First-principles data

[DFT (PBEsol)] K3In2Br5 [#139]: calculated band gap E_g = 1.6 eV
[WC] ordered Cd0.25Hg0.25Zn0.5S [#111], neutral missing cadmium atom (V(Cd)), periodic cell with 32 atoms (remark: doubtful: the moment doesn't fit the electron count, so bands are partly filled on this k-mesh): total spin magnetic moment of the cell = 0.904 μB, maximum site-projected spin moment = 0.147 μB
[r2SCAN meta-GGA] LaAu4Ga3 [#123], neutral gold self-interstitial (Au(i)), 32-atom supercell, referenced to the pure elements: energy of formation = 0.2 eV
[HSE06 hybrid DFT] BaLaSi2 [P21/m], Sr substituting for Ba, 1 in 8: energy of substitution = 0.1 eV
[r2SCAN meta-GGA] TaNb6 [#139], (100) slab, film thickness 4.9 Å: specific surface energy = 2.4 J m⁻²
[DFT-LDA] In6AlP5Sb2 [#160], neutral missing phosphorus atom (V(P)) (site 5 of 5), 42-atom supercell, referenced to the pure elements (remark: doubtful: it includes the strain energy of another functional's geometry): energy of formation = 2.6 eV
[HSE06 hybrid DFT] SrBe2PAs [#107], (100) slab, film thickness 5.6 Å (remark: doubtful: the cells may differ in a second way, such as a distortion that only some of them made, so their differences needn't come from the stated change): ionization potential (IP) = 4.1 eV
[HSE06 hybrid DFT] tetragonal Ba2CaReO6, vanadium-on-rhenium substitution, on 1 of 4 sublattice sites: average DOS within approximately ±0.4 eV of the Fermi level = 0.294 states/eV per atom
[DFT (PBEsol)] CsPbBr3 [Cmcm], (100) surface, 6.7 Å film: ionization potential (IP) = 4.5 eV; vs observed: CsPbBr3 (orthorhombic perovskite, Pnma): ionisation energy = 5.61 eV (film, UPS)
[DSH] NaHSe [#40], neutral missing sodium atom (V(Na)), periodic cell with 24 atoms (remark: doubtful: the run may have ended in a false, metastable or unconverged electronic or spin state): calculated largest spacing between adjacent energy levels near the Fermi level = 3.538 eV, calculated gap between the highest occupied and lowest unoccupied levels = 0.000 eV, maximum site-projected spin moment = 0.045 μB
[optB88-vdW] ordered Hf0.125Zr0.875Si [#8]: average DOS within approximately ±0.4 eV of the Fermi level = 0.316 states/eV per atom
[HISS] Y2PtIn [P4/mmm], (110) surface, 10.0 Å film (remark: doubtful: it includes the strain energy of another functional's geometry): specific surface energy = 1.0 J m⁻²
[MACE-MPA-0 (machine-learned potential)] Ta3NbCo12 [Im-3m]: B_0 = 240 GPa
[HISS] ordered ZnS0.4Se0.2Te0.4 [#119], (100) slab, film thickness 8.1 Å: electron affinity (EA) = 3.3 eV
[DFT (PBEsol)] BaPt4Al4 [#87], (100) slab, film thickness 8.7 Å: workfunction = 4.4 eV
[WC] tetragonal rutile SnO2, (101) slab, film thickness 10.7 Å (remark: doubtful: it includes the strain energy of another functional's geometry): specific surface energy = 1.6 J m⁻²
[DFT (PBEsol)] Ir3B2 [Fdd2], (010) surface, 12.0 Å film: average DOS within approximately ±0.2 eV of the Fermi level = 0.643 states/eV per atom
[DFT (PBEsol)] Rh4InSe8 [#216], (001) slab, film thickness 15.8 Å: average DOS within approximately ±0.2 eV of the Fermi level = 0.449 states/eV per atom
[MACE-MPA-0 (machine-learned potential)] Mg5Pd4Ni [P4/mmm], (101) surface, 11.8 Å film: specific surface energy = 1.4 J m⁻²
[r2SCAN meta-GGA] TiRuRhAl [#216]: lattice constant a = 6.048 Å, theoretical density = 8.373 g/cm3, mean nearest-neighbour (NN) spacing = 2.619 Å, minimum nearest-neighbour distance = 2.619 Å
[r2SCAN meta-GGA] Zn2InAl2 [#139], (100) slab, film thickness 5.9 Å: mean nearest-neighbour (NN) spacing = 2.563 Å, distance between the top and bottom atomic planes of the slab = 3.864 Å, minimum nearest-neighbour distance = 2.340 Å
[r2SCAN meta-GGA] Ta5NbRu6 [#12], neutral missing ruthenium atom (V(Ru)) (next to 2 Nb, 5 Ru and 6 Ta), periodic cell with 24 atoms: average DOS within approximately ±0.4 eV of the Fermi level = 0.596 states/eV per atom
[optB88-vdW] CuO [P42/mmc], Pd substituting for Cu, 5% Pd: average DOS within approximately ±0.4 eV of the Fermi level = 0.548 states/eV per atom
[HSE06 hybrid DFT] Y6NiI10 [#2]: calculated largest spacing between adjacent energy levels near the Fermi level = 2.139 eV, calculated gap between the highest occupied and lowest unoccupied levels = 0.994 eV
[optB86b-vdW] W2TiSiC4 [#156] (remark: doubtful: it includes the strain energy of another functional's geometry): formation energy = 0.2 eV/atom
[mBEEF] ordered Mg0.5Zn0.5S [#62]: calculated direct band gap = 3.471 eV
[PBEsol+DMFT] TaW3Mo2N6 [#156], chromium-on-molybdenum substitution (Cr(Mo)) (site 1 of 2), 25% Cr doping: largest persistent d-electron local moment in the paramagnet = 1.890 μB, largest instantaneous d-shell magnetic moment = 2.468 μB
[HSE06 hybrid DFT] GeS2 [I-42d], Rh substituting for Ge, 1 in 10 (remark: doubtful: it includes the strain energy of another functional's geometry): energy of substitution = 2.0 eV
[DFT (PBEsol)] HCoOCl [#186]: net spin moment = 0.8 μB per atom
[HSE06 hybrid DFT] BaMo3Se3 [P63/m], (0001) surface, 11.2 Å film: calculated band gap E_g = 0.0 eV
[PET-OMAD-S (machine-learned potential)] ordered W0.5Mo0.5GeSi [#123]: volume = 14 Å³/atom
[r2SCAN+rVV10] PbCdSTe [#25]: lattice constant a = 4.153 Å, unit-cell parameter b = 7.168 Å, c-axis lattice parameter = 7.322 Å